Computed values

substitutional Cu at a top-layer Sc site of the Sc-terminated ScSi(010) surface, axes c < a < b
functional: rev-vdW-DF2
remark: this method missed its lab check on pure metals
substitution energy of Cu for Sc relative to bulk Cu and bulk Sc: 1.83 eV

bare p(2x2) Si(100) slab with buckled Si–Si dimers, band of the Si-N stretch of N bonded to two C and Si (mixed with the motion of the slab's own bonds; one mode per cell) at the reacting site after the step Hf(NEtMe)4 → Hf(NEtMe)3* + NEtMe*, supercell cross-section 1.2 nm²
functional: rev-vdW-DF2
remark: the product may have lower forms
harmonic frequency: 651 cm^-1

pair of neutral Ni and Bi atoms in vacuum, most stable electronic state found within the spin-unrestricted approach
functional: scalar-relativistic r2SCAN
net number of unpaired electrons at 1.5 Å: 3
net number of unpaired electrons at 1.6 Å: 1
net number of unpaired electrons at 1.8 Å: 1
net number of unpaired electrons at 2 Å: 1
net number of unpaired electrons at 2.2 Å: 3

Si–O bond cleavage in Si(OH)F₂-OH via acid hydrolysis with H₃O⁺ in water, 3 additional explicit water molecules, 1 M etchant, associative mechanism
functional: ωB97M-V/SMD//B3LYP-D4
remark: this method missed its lab check; probably too high, as the hydronium must stay beside the bond
electronic energy ΔE of the prereaction complex referenced to the free reactants: -37.6 kJ mol⁻¹
Eel(TS1, Si-O formation) − Eel(separated reactants): -15.2 kJ mol⁻¹
Eel(INT1, adduct) − Eel(separated reactants): -22.2 kJ mol⁻¹
relative electronic energy of TS2 (H transfer, separated reactants as zero): -11.8 kJ mol⁻¹
E_elec rel. to isolated reactants (2nd intermediate, adduct): -12.5 kJ mol⁻¹
E_elec(TS3, H transfer) − ΣE_elec(isolated reactants): -11.6 kJ mol⁻¹

rhombohedral germanium(II) telluride, Na at the Ge position (Na_Ge), under the most favourable growth conditions for the dopant, Δμ_Na = -1.84 eV and Δμ_Ge = 0 eV relative to the elemental phases
functional: r2SCAN+rVV10 with HSE06 band edges + a hydrogenic model with r2SCAN's band mass
remark: not checked against measurements
defect formation energy ΔHD,q (q = 0, EF = EV): 0.27 eV

bare TiN(100) surface, reaction MoCl5 → MoCl4* + Cl* at a full inhibitor layer of pivalic acid (bound by tBuCOOH → C5H9O2* + ½ H2; 3.9 per nm²), simulation cell cross-section 1.78 nm²
functional: optB88-vdW//r2SCAN+rVV10
remark: not checked against measurements; an unconfirmed saddle; the adsorbed precursor is ionized, so this holds only at about one per cell; the reference layer relaxed to a lower form
energy barrier with respect to the adsorbed state: 1.72 eV

bare Ru(0001), surface Ru atom (bonded to 9 Ru, and to Cl of the adsorbate; level with the adsorbate-free surface's top heavy atom; one of 4 alike) beside intact adsorbed WCl5, coverage 0.99 per nm²
functional: r2SCAN+rVV10
remark: at best metastable, as a reacted form is lower
Ru-Ru bond length (min): 2.57 Å
Ru-Ru bond length (max): 2.75 Å
ruthenium–chlorine bond distance to the adsorbate: 2.59 Å

Mo (Im-3m)
functional: DFT (r2SCAN)
average volume per atom: 15.7 A^3/atom
observed: volume = 15.59 Å³/atom (diffraction)

HfZrO4 (Pc), C on O's site, polar orthorhombic phase, Hf and Zr in alternate (001) planes, charge -2, on the O site with 2 Hf at 2.12 to 2.24 Å and 2 Zr at 2.15 to 2.26 Å, atom: O with 2 Hf at 2.10 to 2.16 Å and 1 Zr at 2.12 Å, 4.2 Å from the defect
functional: PBEsol ΔSCF on r2SCAN geometries
remark: such values missed their lab check
O 1s binding energy shift with respect to the corresponding site in the pristine bulk: -0.48 eV
O 1s core-level shift with respect to the site-averaged pristine bulk value: -0.70 eV

gas-phase reaction ZrI4 + NH3 → ZrI3(NH2) + HI
functional: transition-state theory on ωB97M-V//PBE0-D3(BJ)
remark: not checked against measurements; the barrier from the reactants' complex may be much higher
log10(k_obs/s⁻¹) under pseudo-first-order conditions, 100 Pa co-reactant, 200 °C: -4.8
log10(k_obs/s⁻¹) under pseudo-first-order conditions, 100 Pa co-reactant, 300 °C: -3.3
log10(k_obs/s⁻¹) under pseudo-first-order conditions, 100 Pa co-reactant, 400 °C: -2.3

process SF₅(g) + e⁻ → SF₄(g) + F⁺(g) + 2e⁻
functional: CCSD(T)//ωB97X-D3(BJ)
remark: not checked against measurements
thermodynamic threshold (T = 0 K): 18.93 eV

cubic rhenium(VI) oxide, relaxed using the r2SCAN functional
functional: r2SCAN + Boltzmann transport with a constant mean free path
remark: this method missed its lab check
low-field ordinary Hall constant at 295 K (positive if hole-like): -2.46 ×10⁻¹⁰ m³/C

the reaction Al(C2H5)2* + CuCl* → Al(C2H5)2Cl* + Cu* on Al-terminated θ-CuAl2(001)
functional: harmonic transition-state theory on r2SCAN+rVV10//rev-vdW-DF2
remark: the same calculation in rev-vdW-DF2 missed its lab check on barriers
log10 k_fwd (s⁻¹ per site, unit coverages) at 200 °C: 5.9
log10 k_fwd (s⁻¹ per site, unit coverages) at 300 °C: 7.1
log10 k_fwd (s⁻¹ per site, unit coverages) at 400 °C: 7.9

the gas-phase ion-pair formation e⁻ + HfCl(OH)3 → HfCl(OH)2⁺ + OH⁻ + e⁻
functional: CCSD(T)//ωB97X-D3(BJ)
remark: not checked against measurements
thermodynamic threshold (T = 0 K): 10.85 eV

amorphous SiO2 with 4.1 OH per nm², reaction O-H* + Mo(C6H6)2 → O-Mo(C6H6)(C6H6·H)* at a full inhibitor layer of acetic acid (bound by AcOH + OH* → C2H3O2* + H2O; 3.4 per nm²), 1.45 nm² cell
functional: HSE06-D3(BJ)//r2SCAN+rVV10
remark: not checked against measurements; one patch of a glass that a learned potential made; the slab has a lower form
energy barrier with respect to the adsorbed state: 2.96 eV

the gas-phase dissociative electron attachment e⁻ + GaCl2(NH3) → GaCl(NH3)⁻ (as loosely held pieces) + Cl
functional: r2SCAN-D4//ωB97X-D3(BJ)
remark: not checked against measurements
thermodynamic threshold (T = 0 K): 2.66 eV